Simulation summary

Fe₅Ni [C2/m] by EAM (force field) (remark: not the ground state) => volume 11.2 Å³ per atom
Sc4Te5Se [C2] by DFT (r2SCAN) => volume 29.5 Å³ per atom
Li₄SrBi₂ [R3̄m] by PET-MAD-S 1.6 (machine-learned potential) => volume 24.6 Å³ per atom
MgZrO₃ [R3̄] by DFT-PBEsol => volume 11.5 Å³ per atom
Hf₃Rh₄Pt [P4/mmm] by DFT-PBEsol => volume 16.1 Å³ per atom
MoRh₃Al₂ [P4/mmm] by DFT-PBEsol => volume 13.5 Å³ per atom
SrLiCuO₂ [P4̄m2] by DFT (r2SCAN) => volume 14.2 Å³ per atom
CeCuOTe [P4/nmm] by MACE-MPA-0 (machine-learned potential) => volume 19.6 Å³ per atom
RbKMg₂BiSb [Imm2] by DFT (r2SCAN) => volume 34.0 Å³ per atom
Ca₃Cu₆As₃Sb₂P [P31m] by DFT (r2SCAN) => volume 20.1 Å³ per atom
YTiCu₅Pd [Pmm2] by hybrid DFT (HSE06) => volume 15.1 Å³ per atom
CaPb₂SnTe₃S [Pm] by DFT (r2SCAN) => volume 32.3 Å³ per atom
ScIn2Se4 [R-3m] by r2SCAN+D3(BJ) => volume 27.4 Å³ per atom
Er2Zr2O7 [C2/m] by DFT-PBEsol => volume 16.0 Å³ per atom
MoGaO4 [I41md] by DFT-PBEsol => volume 10.6 Å³ per atom
ordered Cs₀.₂₅Rb₀.₇₅BaAs₀.₅Sb₀.₅ [I4mm] by hybrid DFT (HSE06) => volume 48.3 Å³ per atom
ZrSiO4 [Pmn21] by mBEEF => volume 11.1 Å³ per atom [experimental value: ZrSiO4 (I41/amd): volume 10.93 Å³/atom (diffraction)]
Cu₅GaAl₂ [I4/mmm] by PET-OMAD-S (machine-learned potential) => volume 12.4 Å³ per atom
ordered CdS₀.₈Se₀.₂ [I4̄] by Stillinger-Weber (force field) => volume 25.4 Å³ per atom
Ti₃W₂Zn [P4/mmm] by PET-OMat-S (machine-learned potential) => volume 16.0 Å³ per atom
YBiSb₄O₈BrCl [I4mm] by SG4 => volume 15.8 Å³ per atom
ZrSn₃S₇Se [Pm] by r2SCAN+D3(BJ) => volume 23.4 Å³ per atom
LaMn₂SiN [Cmcm] by PET-OMat-S (machine-learned potential) (remark: not the ground state) => volume 14.7 Å³ per atom
Zr2NbAu [P4/mmm] by r2SCAN+SOC => volume 19.9 Å³ per atom